{"formula": "thallium indium diselenide", "sg": "#194", "xc": "r²SCAN+rVV10", "mean atomic volume [Å³ per atom]": 26.6, "expt.": "TlInSe2 (I4/mcm): volume 27.77 Å³/atom (diffraction)"}
{"formula": "barium silver copper selenide (BaAgCu3Se3)", "sg": "#63", "case": "element: Cu", "xc": "PBEsol, harmonic", "minimum PBEsol ω_opt at Γ (< 0 if imaginary) [cm^-1]": 26, "highest Γ-point phonon frequency without LO-TO splitting (PBEsol) [cm^-1]": 282, "minimum phonon wavenumber over wave vectors that double the unit cell (DFT-PBEsol, negative when imaginary) [cm^-1]": 15, "PBEsol frequency of the most unstable phonon mode (negative, or 0 if no mode is unstable) [cm^-1]": 0, "ω_max (PBEsol phonons) [cm^-1]": 287, "average phonon frequency (PBEsol) [cm^-1]": 118}
{"formula": "silver bismuth sulfide", "sg": "#12", "xc": "r²SCAN", "formation enthalpy [eV per atom]": -0.32, "expt.": "AgBiS2 (phase not stated): formation enthalpy -118.6 kJ/mol (298 K, EMF)"}
{"formula": "zinc tellurite", "sg": "#173", "xc": "r²SCAN", "formation enthalpy [eV per atom]": -1.27, "expt.": "ZnTeO3 (Pbca): formation enthalpy -717.4 kJ/mol (crystalline)"}
{"formula": "barium cadmium arsenide (BaCd2As2)", "sg": "#164", "xc": "r²SCAN", "maximum eigenvalue of the hole effective-mass tensor [mₑ]": 1.02, "m*_DOS,h [mₑ]": 0.45, "separation ΔE between the top valence band and the next lower band at the hole band edge [eV]": 0.21, "smallest separation ΔE_min to the next band for near-edge hole states [eV]": 0.11, "contrast between the preferred directions of electrons and holes": 59.4, "larger of the average electron and hole effective masses [mₑ]": 0.25}
{"formula": "trigonal bismuth phosphate", "xc": "DD-r²SCANH with spin-orbit coupling", "bandgap difference (lowest direct − fundamental, DD-r2SCANH) [eV]": 0.06}
{"formula": "barium gallium nitride (Ba3Ga2N4)", "sg": "#52", "case": "gap: HSE06, wavelength: 589, thickness: 500", "xc": "r²SCAN with independent particles and HSE06's gap, at 589 nm", "refractive index at 589 nm (for photon energies below the direct gap)": 2.60, "double refraction at 589 nm (if that is longer than the direct-gap wavelength)": 0.080}
{"formula": "RuBe intermetallic", "sg": "#63", "xc": "r²SCAN", "absorption length at 30.4 nm (TDDFT) [nm]": 20.8, "absorption length at 58.4 nm (TDDFT) [nm]": 6.0, "TDDFT reflectance at 30.4 nm [%]": 0.81, "TDDFT reflectance at 58.4 nm [%]": 26.5}
{"formula": "BeSiF6", "sg": "#44", "xc": "r²SCAN", "net spin moment [μB/atom]": 0.00}
{"formula": "AlReO2F4", "sg": "P4/mmm", "xc": "r²SCAN+rVV10, for its lowest face", "surface energy [J m⁻²]": 1.00, "workfunction ϕ [eV]": 6.30}
{"formula": "BaI2F", "sg": "#129", "xc": "rev-vdW-DF2", "mean atomic volume [Å³ per atom]": 34.3}
{"formula": "cesium platinide", "sg": "#194", "xc": "r²SCAN+rVV10", "formation enthalpy [eV per atom]": -0.09}
{"formula": "Rb2Au3Tl intermetallic", "sg": "#51", "xc": "r²SCAN+rVV10", "net spin moment [μB/atom]": 0.00}
{"formula": "Tl3SbS4", "sg": "#217", "xc": "r²SCAN+rVV10", "net spin moment [μB/atom]": 0.00}
{"formula": "InSiTe3", "sg": "#12", "xc": "rev-vdW-DF2", "mean atomic volume [Å³ per atom]": 31.7}
{"formula": "sodium nickel antimonide (NaNiSb2)", "sg": "#164", "xc": "r²SCAN", "mean atomic volume [Å³ per atom]": 23.6}